DFT results

Calculations on monoclinic Ba4InNbO8 in C2/m, no. 12 (at 6 GPa) with PBE yield a calculated minimum direct energy gap of 2.870 eV.
With r2SCAN, we obtain for cubic TaMnCoAl in F-43m, no. 216 a calculated minimum direct energy gap of 0.547 eV.
With r2SCAN, we obtain for orthorhombic ordered Sc0.75Ga0.25N in Cmmm, no. 65 a calculated minimum direct energy gap of 0.886 eV.
Calculations on KNaPt4Se3S3 in Cm (+1.6% biaxial strain in the (001) plane, other dimensions held) with HSE06@PBE yield a calculated minimum direct energy gap of 1.672 eV.
Calculations on trigonal CaB2I8 in P-3m1, no. 164 with HSE06@PBE yield a calculated minimum direct energy gap of 2.413 eV.
Calculations on cristobalite-like germanium(IV) selenide in I-42d, no. 122 (-0.8% uniaxial strain along [100]) with HSE06 yield a calculated minimum direct energy gap of 2.483 eV. When unstrained GeSe2 (P21/c) is measured, the band gap is 2.5 eV (crystalline).
With rev-vdW-DF2, we obtain for trigonal ScGeBi3Se7 in P3m1, no. 156 (+1.8% shear strain between [0001] and [11-20]) a calculated minimum direct energy gap of 0.603 eV.
Calculations on tetragonal Ga2Al2B3As7 in I-4m2, no. 119 with PBE+D3 yield a calculated minimum direct energy gap of 0.676 eV.
With GLLB-SC, we obtain for PbSb2O6-type calcium metaantimonate in P-31m, no. 162 a calculated minimum direct energy gap of 5.845 eV.
With rSCAN, we obtain for tetragonal perovskite barium metatitanate (-0.75% biaxial strain in the (001) plane) a calculated minimum direct energy gap of 2.939 eV. Experiment gives unstrained BaTiO3 (P4mm) a smallest direct gap of 3.05 eV (298 K, optical absorption).
Calculations on tetragonal ordered W0.75Mo0.25O3 in P4, no. 75 with LDA yield a calculated minimum direct energy gap of 0.688 eV.
Calculations on delafossite YCuO2 in R-3m, no. 166 with PBEsol+SOC yield a calculated minimum direct energy gap of 2.634 eV.
Calculations on GaAl2As3 in P3m1 (-1.6% uniaxial strain along [1-100]) with HSE06@PBE yield a calculated minimum direct energy gap of 1.878 eV.
Calculations on rhombohedral scandium orthoaluminate in R3c, no. 161 with PBEsol yield a calculated minimum direct energy gap of 4.851 eV.
With r2SCAN+D3(BJ), we obtain for trigonal TiSn2SSe5 in P3m1, no. 156 (-1.5% uniaxial strain along [11-20]) a calculated minimum direct energy gap of 0.350 eV.
Calculations on cubic trisilicon tetranitride in I-43d, no. 220 (on the lattice of Ge3N4) with PBE yield a calculated minimum direct energy gap of 2.582 eV. In experiments on unstrained Si3N4 (γ, spinel, Fd-3m), the band gap is 5.05 eV (direct).
Calculations on tetragonal germanium disulphide in I-42d, no. 122 with PBE+D3(BJ) yield a calculated minimum direct energy gap of 2.491 eV.
With PBE0, we obtain for pyrochlore lutetium dititanate in Fd-3m, no. 227 a calculated minimum direct energy gap of 4.996 eV.
With HSE06@PBE, we obtain for rhombohedral KLiTa2O6 in R32, no. 155 (at 2 GPa) a calculated minimum direct energy gap of 4.451 eV.
With HSE06@PBE, we obtain for Sn2F3I in Cmcm (+0.5% uniaxial strain along [100]) a calculated minimum direct energy gap of 3.213 eV.
Calculations on trigonal LaBiIn2O6 in P-3m1, no. 164 (-1.6% biaxial strain in the (0001) plane) with PBEsol0 yield a calculated minimum direct energy gap of 4.264 eV.
Calculations on Ruddlesden-Popper Ba2ZrO4 in I4/mmm (+3% uniaxial strain along [110]) with HSE06@PBE yield a calculated minimum direct energy gap of 5.031 eV.
With GW (G0W0@PBE), we obtain for LaAlO3 in P3m1 (on the lattice of LaScO3) a calculated minimum direct energy gap of 3.121 eV. Measurements on unstrained LaAlO3 (R-3c) find a band gap of 5.6 eV (single crystal, optical measurement).
With HSE06@PBE, we obtain for rhombohedral MgCdSn2O6 in R3, no. 146 (+1% biaxial strain in the (0001) plane) a calculated minimum direct energy gap of 3.331 eV.